Calculated properties

1. Au3Ag4In2 in C2/m: PET-OMat-S (machine-learned potential) volume 18.8 Å³/atom
2. Ru₂Pt₃ in R3̄m: DFT (PBEsol) volume 14.4 Å³/atom
3. Na₂Li₂ZrS₄ in C2/m: r2SCAN meta-GGA volume 20.9 Å³/atom
4. ScCuOS in P4/nmm: r2SCAN meta-GGA volume 13.6 Å³/atom
5. Sc2GeO5 in I41/amd: MACE-MPA-0 (machine-learned potential) volume 13.5 Å³/atom [experiment: Sc2GeO5 (C2/c): volume 12.69 Å³/atom (diffraction)]
6. ordered Cd₀.₄Zn₀.₆Se₀.₄Te₀.₆ in Cm: r2SCAN meta-GGA volume 28.7 Å³/atom
7. M-type gadolinium tantalate: CHGNet 0.3.0 (machine-learned potential) volume 13.0 Å³/atom [experiment: GdTaO4 (P2/c): volume 12.61 Å³/atom (diffraction)]
8. Cd₃Zn₃S₂TeSe₃ in Pm: DFT (PBEsol) volume 24.9 Å³/atom
9. Ti₄Ru₃ in R3̄: PET-OMat-S (machine-learned potential) volume 14.9 Å³/atom
10. Rb3Cd2Cl7 in I4/mmm: DFT (PBEsol) volume 29.3 Å³/atom
11. AlAsS4 in I-4: DFT (PBEsol) volume 23.3 Å³/atom
12. Co4CN in Fdd2: PET-OMat-S (machine-learned potential) volume 9.1 Å³/atom